DFT results

r²SCAN predicts that tetragonal NaBCl4 (I-4, #82) has a theoretical band gap of 6.17 eV.
HSE gives Sc3Ti4Ta3O20 (Cmmm) a theoretical band gap of 3.83 eV.
r²SCAN predicts that orthorhombic CsKAu (Cmcm, #63) has a theoretical band gap of 0.00 eV.
HSE gives orthorhombic LiMg2TcN4 (Pna21, #33) a theoretical band gap of 3.15 eV.
r²SCAN gives monoclinic Cs2SnBiAs (C2/m, #12) a theoretical band gap of 0.93 eV.
In the lab, GaAs0.5P0.5 (alloy, F-43m) shows a band gap of 2.0 eV (300 K). HSE predicts that CuPt-ordered GaAs0.5P0.5 (R3m, #160) has a theoretical band gap of 1.86 eV.
r²SCAN predicts that triclinic Li3FeMoO5 (P1, #1) has a theoretical band gap of 0.76 eV.
HSE predicts that rhombohedral KF3 (R-3m, #166) has a theoretical band gap of 4.59 eV.
r²SCAN gives monoclinic CsWO3F (Cm, #8) a theoretical band gap of 2.28 eV.
HSE gives orthorhombic AlBr2F (Immm, #71) a theoretical band gap of 4.82 eV.
HSE gives orthorhombic BaMgTe2 (Pmc21, #26) a theoretical band gap of 2.21 eV.
r²SCAN predicts that Ca3SbN (P63/mmc) has a theoretical band gap of 0.86 eV.